Formula, Space group, System, Functional, Remark, Theoretical energy band gap [eV], measured
Cd1 O4 Sn1 Zn1, #74, -, HSE06@PBE, -, 2.1, -
Au2 Cd1 Sn1, #216, -, DFT (LDA), -, 0.0, -
Sr2ScTaO6, C2/c, +0.5% biaxial strain in the (001) plane, DFT-PBEsol, -, 3.5, -
cubic K2SiF6, #225, -, B3LYP, -, 9.6, "optical gap = 9.6 eV (powder, 7.3 K, exciton peak in synchrotron VUV luminescence excitation spectrum)"
2H-WSe2, -, "ε_biax = +1.5% in the (0001) plane, all other strains zero", PBE0, -, 2.2, unstrained WSe2 (P63/mmc): band gap = 1.22 eV (indirect)
Sn4S3Se, Cmmm, +2.25% biaxial strain in the (001) plane, DFT-r2SCAN, -, 0.0, "SnS0.75Se0.25 (alloy, orthorhombic, Pnma): smallest direct gap = 1.2 eV (film, UV-Vis transmission)"
Mn1 Nb1 Ru2, #225, -, rSCAN, -, 0.0, -
Cd1 I2 Mg3 N2, #35, [010] axis strained uniaxially by +0.8%, HSE06@PBE, "doubtful: the step to a band edge, which was taken from another method's bands, may not hold here", 1.6, -
Ti3InN, Pm-3m, "+2.25% uniaxial strain along [110], other dimensions held", DFT-PBEsol, -, 0.0, -
zinc-blende SiC, -, [110] axis strained uniaxially by +1.5%, HSE06@PBE, -, 2.1, "unstrained SiC (3C, F-43m): band gap = 2.36 eV (approximate)"
Zr2W3Ti3Si8, Pmm2, +1.5% uniaxial strain along [001], DFT-PBE, -, 0.0, -
Br6 Cr1 Fe1, -, "atomically thin sheet, biaxial in-plane strain ε = +1.6%", revPBE, not the ground state, 0.4, -
Nb1 O2 Se2 V1, #65, -, DFT-PBEsol, -, 0.0, -
Ti1 W1, #65, -, DFT-PBEsol, -, 0.0, -
beta-TeO3, -, -, HSE06@PBE, -, 2.7, band gap = 3.1 eV (reanalysis of a published diffuse reflectance spectrum)
Al2 Ga1 N4 Sc1, #6, "ε_biax = +4.5% in the (010) plane, all other strains zero", revPBE, -, 2.6, -
wurtzite BeTe, P63mc, -, HSE06@PBE, -, 2.9, BeTe (F-43m): band gap = 2.8 eV (indirect)
Fe1 Ni1 Pt2, #123, external pressure of 4.5 GPa, DFT-r2SCAN, -, 0.0, -
Sn3 Ti5, #193, -, LDA (VWN), -, 0.0, -
α-quartz SiO2, P3221, -, LAK, -, 6.2, "band gap = 9.0 eV (quartz, approximate)"
Ge5 N8 Si1, #82, +1% (001) biaxial strain, HSE06@PBE, -, 3.4, -
K1 La1 O6 Sn2, #123, +0.8% (001) biaxial strain, PW91, -, 1.2, -
InTe, P-6m2, "+1.5% biaxial strain in the (0001) plane, other dimensions held", PBE0, -, 1.2, "unstrained InTe (tetragonal TlSe-type, I4/mcm): band gap = 0.4 eV (77 K, scanning tunnelling spectroscopy)"
Ag1 In1 Sn1, #8, fixed CuInSn cell, DFT (LDA), -, 0.0, -